DFT results

| formula | symmetry | case | method | remark | result | experimental value |
|---|---|---|---|---|---|---|
| WMoTe4 | - | ultrathin sheet, in-plane strain: +2%, biaxial | PBE | - | lowest optical phonon frequency at Γ (imaginary shown as negative) 68.28 1/cm | - |
| ZnIn2S4 | I-4, tetragonal | - | r²SCAN+rVV10 | - | harmonic average of the effective mass of holes over crystal directions 0.479 m_0 | - |
| MnNiP | P-62m | +1.6% biaxial strain in the (0001) plane | LDA | - | DOS within ~0.2 eV of E_F 0.761 states/eV per atom; spin polarization near E_F -48.24 %; maximum atom-resolved spin moment 2.736 μB | - |
| HfO2 | Pbca, orthorhombic | under an applied pressure of 8 GPa | MACE-MPA-0 (machine-learned potential) | - | atomic volume 11.3 Å³/atom | HfO2 (Pbca) at ambient pressure: volume = 11.04 Å³/atom (diffraction) |
| 1T-SnSe2 | P-3m1 | - | optB88-vdW | - | bulk elastic modulus 35 GPa | - |
| TiRuNiPt | P4mm | - | PET-OMat-S (machine-learned potential) | - | atomic volume 14.0 Å³/atom | - |
| PbSnNF | - | ultrathin sheet, in-plane strain: -2.4%, biaxial | PET-OMat-S (machine-learned potential) | doubtful: it relaxed to a cell whose proportions differ from the given one's by over 8% | strain energy per atom 7.500 meV atom⁻¹; mean in-plane stress (σ_xx + σ_yy)/2 (negative in compression) -1.454 N/m | - |
| LiMg2Hg | Fm-3m, cubic | - | MACE-MPA-0 (machine-learned potential) | - | ΔH_f -0.25 eV/atom | - |